- Ge3La2Ni2Pd2Zn3 [#164]: PET-OMat-S (machine-learned potential) volume 17.9 Å³ per atom
- AsBa2Br2K [#38]: PET-OMat-S (machine-learned potential) volume 39.7 Å³ per atom
- CGeSi2 [#115]: GFN1-xTB (tight binding) volume 16.3 Å³ per atom
- wurtzite AlP [#186]: PBE volume 20.9 Å³ per atom
- BiFe2O6Ti [#146]: WC (remark: not the ground state) volume 11.6 Å³ per atom
- Cd2Mn3Te5 [#160]: PET-OMat-S (machine-learned potential) (remark: not the ground state) volume 33.8 Å³ per atom
- Si4TaZr [#22]: PBEsol volume 15.2 Å³ per atom
- CdF3Rb [#221]: SevenNet-0 (machine-learned potential) volume 18.3 Å³ per atom
- TaSiC2 [R3m]: MACE-MPA-0 (machine-learned potential) volume 12.4 Å³ per atom
- Al2IrRhRu2Ti2 [#107]: r2SCAN volume 13.9 Å³ per atom
- PtTe [#166]: PBE+D3(BJ) volume 22.3 Å³ per atom [observed: volume = 22.65 Å³/atom (diffraction)]
- CCsNS [#62]: r2SCAN volume 26.6 Å³ per atom [observed: volume = 26.31 Å³/atom (diffraction)]
- RuFe2Ni [P4/mmm]: PBE volume 12.4 Å³ per atom
- HfNbO4 [#59]: PBE volume 11.1 Å³ per atom
- MoSe4Ta [#8]: rVV10 volume 22.0 Å³ per atom
- PdPt3Al3Ge [P1]: PBEsol volume 14.6 Å³ per atom